formula  space group  system  method  remark  result  expt.
Mn3CoRu4  P63/mmc  -  r²SCAN  -  atomic volume 13.2 Å3/atom  -
Rb2KZrSeIF4  I4mm, no. 107  -  r²SCAN  -  bulk modulus B 21 GPa  -
Ir2AsP3  P21, no. 4  -  r2SCAN+rVV10  -  ΔHf -0.76 eV/atom  -
wurtzite ZnO  -  -  the RPA on two polymorphs  -  random phase approximation correction to the energy above the starting structure 0.0 meV/atom; RPA energy relative to the starting structure 0.0 meV/atom  -
SbAs3Te6  P21/m, no. 11  -  r2SCAN+rVV10  -  magnetization M 0.00 Bohr magnetons per atom  -
Fe2AsSe3  Pm  compare: mixture  BEEF-vdW  -  formation energy calculated with the BEEF-vdW functional -0.215 eV/atom; formation energy uncertainty from the BEEF-vdW ensemble 0.115 eV/atom; spread in the energy relative to the mixture of competing phases 110 meV/atom; share of ensemble functionals that energetically favor it over the mixture of competing phases 41 %  -
BiFeO3  P21  -  HSE06  -  maximum local magnetic moment 3.96 Bohr magnetons; magnetisation μ0M 0.00 T  BiFeO3 (R3c): saturation magnetisation 0.0146 T (nanostructure, 300 K, weak ferromagnetism, nanocrystalline film, from hysteresis loop); BiFeO3 (R3c): ordered moment 3.9 μB (for Fe, give or take 0.2, including the spin that spreads onto neighbouring oxygen, at 5 K, by inelastic neutron scattering, on a single crystal)
Tc5RuSb  P21/m, no. 11  spin-unpolarized  r²SCAN  -  atomic volume 14.9 Å3/atom  -
LaBiFe2O6  R3  -  r²SCAN  -  bulk modulus B 140 GPa  -
Zr2Fe2In  Cmmm  -  r²SCAN  -  shear modulus of elasticity 48 GPa; tensile modulus 125 GPa  -
TiOs3O8  Immm, no. 71  -  r²SCAN  -  shear modulus of elasticity 104 GPa; tensile modulus 276 GPa  -
CaRu2O5  Pnma, no. 62  spin-unpolarized  r²SCAN  -  crystal density 6.25 g/cm³; cohesive energy per atom 5.28 eV/atom; electronic density of states at the Fermi level N(EF) 0.795 per eV per atom  -
KNa2Sb  Fm-3m, no. 225  (111) face  r²SCAN  -  surface energy 0.33 J m⁻²  -
SrScHfAs3  P3m1, no. 156  -  a learned potential, on a structure that the potential relaxed and DFT didn't  -  volume of the MLFF-optimized structure without DFT optimization 22.91 Å3/atom; ΔEf with both energy and relaxation from an ML potential instead of DFT -1.332 eV/atom; ML-potential decomposition energy (negative if stable, structure relaxed by the potential and not by DFT) 42 meV/atom  -
ThCu5Sb3  P21/m, no. 11  -  r2SCAN+rVV10  -  crystal density 8.94 g/cm³; energy relative to the most stable decomposition products 110 meV/atom; cohesive energy per atom 4.15 eV/atom; electronic density of states at the Fermi level N(EF) 0.34 per eV per atom  -
Mn3Ga  Pm-3m, no. 221  -  r²SCAN  -  EFM − E_min (minimum over collinear and non-collinear orders) 159 meV per magnetic atom  -
MgSn5N4  P-3m1, no. 164  -  r2SCAN+rVV10  -  atomic volume 16.1 Å3/atom  -
orthorhombic NiSi  Pnma, no. 62  -  r2SCAN, harmonic  -  lowest optical phonon frequency ω_opt(Γ) in r2SCAN (< 0 if imaginary) 159 cm-1; max. phonon frequency at q = 0 (r2SCAN, without NAC) 413 cm-1; r2SCAN minimum phonon frequency ω_min over cell-doubling modes (< 0 if imaginary) 112 cm-1; r²SCAN minimum phonon frequency (negative if imaginary, otherwise set to 0) 0 cm-1; maximum phonon frequency (r2SCAN) 413 cm-1; centre of gravity of the r²SCAN vibrational density of states 264 cm-1  NiSi (Pnma): highest zone-centre phonon 398 cm⁻¹ (film, Raman scattering at room temperature)
CaCd7Al4As4S8  R3m, no. 160  -  r2SCAN+rVV10  -  shear modulus of elasticity 17 GPa; tensile modulus 48 GPa  -
Sr2Al2Se5  C2/c  -  r²SCAN  -  magnetization M 0.00 Bohr magnetons per atom  -
Ta4SnAs5  P1, no. 1  -  r2SCAN+rVV10  -  atomic volume 18.7 Å3/atom  -
Ru3Au5  P4/mmm  -  r²SCAN  -  atomic volume 17.5 Å3/atom  -
YV5Co3  Pmm2  -  r²SCAN  the magnetic order is undecided  magnetization M 0.10 Bohr magnetons per atom  -
FeGeF7  P42/mmc, no. 131  -  r2SCAN+U+rVV10  -  calculated band-gap energy 2.60 eV  -
MgTi(BO3)2  R-3, no. 148  -  r2SCAN+U  -  magnetization M 0.00 Bohr magnetons per atom  -
ThFe4Ni8  I4/mmm, no. 139  -  r²SCAN  -  crystal density 9.49 g/cm³; energy relative to the most stable decomposition products 33 meV/atom; cohesive energy per atom 4.94 eV/atom; electronic density of states at the Fermi level N(EF) 0.71 per eV per atom  -
NaCaNdF6  P3, no. 143  -  r2SCAN0  4f levels left out  calculated smallest direct band-gap energy Eg,dir 11.14 eV  -
In5As3N2  P21, no. 4  spin-unpolarized  r2SCAN+rVV10  -  crystal density 6.10 g/cm³; cohesive energy per atom 3.41 eV/atom; electronic density of states at the Fermi level N(EF) 0.007 per eV per atom  -
Rb4CuPdS4  C2/m, no. 12  -  HSE06  -  calculated smallest direct band-gap energy Eg,dir 2.29 eV  -
BaPd3Si5  R3m  -  PET-MAD, harmonic, on a structure that the potential relaxed and DFT didn't  -  frequency of the softest zone-centre optic mode with a machine-learning interatomic potential (negative when imaginary) 86 cm-1; highest zone-centre mode wavenumber from an ML force field neglecting LO/TO splitting 407 cm-1; phonon ω_min over cell-doubling q (ML potential, < 0 if imaginary) 62 cm-1; MLIP minimum phonon frequency ω_min (negative if imaginary, otherwise 0) 0 cm-1; phonon ω_max (MLIP) 415 cm-1; MLIP-predicted mean phonon wavenumber 211 cm-1  -
La3GaP4  P3m1, no. 156  -  r2SCAN+rVV10  -  magnetization M 0.01 Bohr magnetons per atom  -
Sr4FeCuZn2Ge4  P3m1, no. 156  -  r²SCAN  -  maximum local magnetic moment 3.01 Bohr magnetons; magnetisation μ0M 0.00 T; modulus of the electron spin polarization P(EF) 0.00 %; FM stabilisation energy against the most favourable competing order -129 meV per magnetic atom  -